{"formula": "BaSrF2Cl2", "sg": "Imma", "case": "+1% uniaxial strain along [010], other dimensions held", "xc": "GGA-PBE", "calculated direct band gap [eV]": 5.697}
{"formula": "Si3H", "case": "sheet, +2% biaxial strain in its plane", "xc": "LDA", "electron affinity χ [eV]": 4.14}
{"formula": "In3AlO6", "sg": "R3", "case": "+1.6% biaxial strain in the (0001) plane", "xc": "PET-OMat-S (machine-learned potential)", "average volume per atom [Å³ per atom]": 12.2}
{"formula": "MoSe2", "case": "nanosheet, uniaxial strain of +2.4% in the sheet plane, transverse to the shortest primitive vector, no Poisson relaxation", "xc": "GFN1-xTB (tight binding)", "me* [m_e]": 0.58}
{"formula": "ScBaBO3F2", "sg": "P-62c", "xc": "GGA-PBEsol", "bulk elastic modulus [GPa]": 68}
{"formula": "LuCoTeSe", "sg": "P3m1", "xc": "LDA", "mean density of states in a window of roughly ±0.2 eV centred on EF [states/eV per atom]": 0.713, "mean Fermi velocity ⟨vF⟩ [10⁵ m/s]": 3.331}
{"formula": "AuNaB2Te4", "sg": "I422", "xc": "GGA-PBEsol", "theoretical density [g/cc]": 7.064, "average nearest-neighbor distance [angstrom]": 2.454, "unit cell dimension a [angstrom]": 7.686, "unit-cell edge length c [angstrom]": 5.985, "mean Au-site bond distance (CN = 10) [angstrom]": 3.207}
{"formula": "CoFe7", "sg": "Pmmm", "xc": "PET-OMat-S (machine-learned potential)", "Hill-averaged shear modulus GH [GPa]": 79.32, "isotropic Young's modulus in the Voigt–Reuss–Hill (VRH) scheme [GPa]": 136.9}
{"formula": "CoAu", "sg": "R-3m", "case": "on the lattice of AgAu", "xc": "AM05", "mean density of states in a window of roughly ±0.2 eV centred on EF [states/eV per atom]": 1.475, "mean Fermi velocity ⟨vF⟩ [10⁵ m/s]": 2.716, "spin polarization ratio near the Fermi energy [%]": -79.47, "maximum local spin moment [μ_B]": 1.916}
{"formula": "cubic antiperovskite Ca3NP", "xc": "GGA-PBEsol", "theoretical density [g/cc]": 2.694, "average nearest-neighbor distance [angstrom]": 2.528, "unit cell dimension a [angstrom]": 4.670, "mean Ca-site bond distance (CN = 2) [angstrom]": 2.335, "lab value": "a = 4.73 Å (diffraction)"}
{"formula": "hcp Rh", "sg": "P63/mmc", "case": "at 4.5 GPa", "xc": "GGA-PBEsol", "mean density of states in a window of roughly ±0.2 eV centred on EF [states/eV per atom]": 1.575, "mean Fermi velocity ⟨vF⟩ [10⁵ m/s]": 3.989}
{"formula": "BiTiCa2O6", "sg": "Fm-3m", "xc": "GGA-PBEsol", "mean density of states in a window of roughly ±0.2 eV centred on EF [states/eV per atom]": 0.191}
{"formula": "V2Hf3Te10", "sg": "P-3m1", "xc": "LDA", "remark": "doubtful: it includes the strain energy of another functional's geometry", "E_f [eV/atom]": -0.58}
{"formula": "Y2PCl3", "sg": "P4/mmm", "case": "(100) in-plane biaxial strain of -4.5%, no out-of-plane cell relaxation", "xc": "GGA-PBE", "mean density of states in a window of roughly ±0.2 eV centred on EF [states/eV per atom]": 0.202, "strain energy per atom [meV per atom]": 63.26, "⟨σ∥⟩ (tension positive) [GPa]": -9.425}
{"formula": "wurtzite AlP", "sg": "P6_3mc", "case": "uniaxial [11-20] strain of +3%, laterally clamped", "xc": "r²SCAN", "relative permittivity εr (electronic contribution, averaged over directions)": 7.408, "lab value": "unstrained AlP (F-43m): electronic permittivity 7.54"}
{"formula": "ZnMg2O3", "sg": "P-3m1", "case": "uniaxial [0001] strain of -3.6%, laterally clamped", "xc": "RPBE+D4", "total (electronic + ionic) dielectric constant": 12.9}
{"formula": "Nb2SrCaO6", "sg": "P4/mmm", "xc": "GGA-PBE", "E_f [eV/atom]": -2.79}
{"formula": "In4CuAg", "sg": "I422", "xc": "PET-MAD-S 1.6 (machine-learned potential)", "E_f [eV/atom]": -0.01}
{"formula": "Co2RhIr", "sg": "R-3m", "case": "+0.75% shear deformation between [0001] and [1-100]", "xc": "GGA-PBE", "mean density of states in a window of roughly ±0.2 eV centred on EF [states/eV per atom]": 1.440, "mean Fermi velocity ⟨vF⟩ [10⁵ m/s]": 3.511, "spin polarization ratio near the Fermi energy [%]": -13.56, "maximum local spin moment [μ_B]": 1.570}
{"formula": "MnTiBa2O6", "sg": "P4/mmm", "xc": "RPBE", "remark": "not the ground state", "maximum local spin moment [μ_B]": 2.899}
{"formula": "InSc2Y9N12", "sg": "C2/m", "case": "uniaxially strained by +2% along [001]", "xc": "PET-OMat-S (machine-learned potential)", "strain energy per atom [meV per atom]": 4.932, "uniaxial stress σ (positive in tension) [GPa]": 5.685}
{"formula": "AlInCo4B4", "sg": "Cmmm", "xc": "r²SCAN", "average volume per atom [Å³ per atom]": 9.6}
{"formula": "CoTmO3", "sg": "Pnma", "xc": "PBE+U", "unit cell dimension a [angstrom]": 5.452, "lattice parameter b [angstrom]": 7.339, "unit-cell edge length c [angstrom]": 5.099, "lab value": "a = 5.413, b = 7.328, c = 5.105 Å (diffraction, on the paper's own axes)"}
{"formula": "Zr2As3PS12", "sg": "Pm", "case": "+1.5% shear deformation between [001] and [010]", "xc": "LDA", "remark": "doubtful", "harmonic mean of the directional hole effective masses [m_e]": 0.821}